FeAlCa₆O₂ in Fm-3m
functional: DFT-LDA
remark: doubtful: it includes the strain energy of another functional's geometry
energy of formation: -1.2 eV/atom

Ni₂CuIO₆ in R3
functional: HSE06 hybrid DFT
remark: doubtful
calculated band gap: 0.0 eV

Ge₇Si in P-4m2, (001) biaxial strain, ε = -1.6%
functional: r2SCAN meta-GGA
lattice constant a: 3.930 Å
lattice constant c: 11.37 Å
density: 5.073 g/cm³
mean distance to the nearest neighbour: 2.420 Å
shortest distance from Si to its first shell of neighbours: 2.398 Å
longest distance from Si to its first shell of neighbours: 2.398 Å

Ga5Al2As5Sb2 in R3m
functional: HSE06 hybrid DFT
calculated band gap: 0.4 eV

CsCrTe2 in R3m
functional: DFT-LDA
remark: without LO-TO splitting
top optical phonon: 220 cm-1

Cr₂La₂CSi₂ in I4/mmm, under 2 GPa pressure
functional: vdW-DF3-opt2
volume: 17 Å³/atom

MoP₂ (molybdenum diphosphide) in C2/m
functional: MACE-MPA-0 (machine-learned potential)
volume: 15 Å³/atom

Al₂Pt₂Lu in P4/nmm
functional: DFT (PBEsol)
energy of formation: -1.1 eV/atom

Ir₂MgSi₂ in Pmmn
functional: rev-vdW-DF2
density of states within about 0.2 eV of the Fermi level: 0.280 states/eV per atom

AgCo₆ in C2/m, in the unit cell of Co₆Cu
functional: DFT (PBEsol)
density of states within about 0.2 eV of the Fermi level: 0.994 states/eV per atom
spin polarisation near the Fermi level: -69.08 %
largest spin moment on one atom: 1.634 μB

ZnGeSe in P3m1, in the unit cell of HgGeSe
functional: HSE06 hybrid DFT
density of states within about 0.2 eV of the Fermi level: 0.174 states/eV per atom
mean Fermi velocity: 5.473 10⁵ m/s

ZnNi₃La₂Sb₄ in P-4m2
functional: SOGGA
density of states within about 0.2 eV of the Fermi level: 0.390 states/eV per atom

Ta4Fe2NiPtSn4 in I-4
functional: r2SCAN meta-GGA
elastic Debye temperature: 337.8 K

TiZrHf₂O₈ in Pm
functional: HSE06 hybrid DFT
calculated band gap: 5.1 eV

C₈H₈N₁₈O₈ in P-1, (001) biaxial strain, ε = -1%
functional: DFT-LDA
mean electron mass: 8.20 m_e

Pb₂Co₄Y₂La in C2/m
functional: SevenNet-l3i5 (machine-learned potential)
bulk modulus: 79 GPa

AlOsNbMg in F-43m
functional: r2SCAN meta-GGA
remark: doubtful
hole mass (harmonic mean over directions): 0.489 m_e

MoRaF₆ in R-3m
functional: PBEsol+SOC
net moment: 0.2 μB/atom

Ba2LaBiO6 in R-3
functional: DFT (PBEsol)
calculated band gap: 2.2 eV
lab value: Ba2LaBiO6 (C2/m): band gap = 1.6 eV (optical absorption)

Mo4AlRuN2 in P-6m2, -1.5% uniaxial strain along [11-20], other dimensions held
functional: MACE-MPA-0 (machine-learned potential)
energy relative to the unstrained cell: 3.409 meV/atom
uniaxial stress, positive in tension: -5.935 GPa

AlGa₃N₃P in R3m, (0001) biaxial strain, ε = -1.5%
functional: HSE06 hybrid DFT
strain normal to the (0001) plane: 0.708 %

Sc2Zn2O5 in P-3m1
functional: AM05
remark: doubtful: it includes the strain energy of another functional's geometry
energy of formation: -2.5 eV/atom

TiVMoGa4 in I-4m2
functional: r²SCAN+SOC
density of states within about 0.2 eV of the Fermi level: 0.602 states/eV per atom

Fe₄PdCo₂ in I4mm, +1.6% equibiaxial strain in (110), other strain components zero
functional: HSE06 hybrid DFT
net moment: 2.3 μB/atom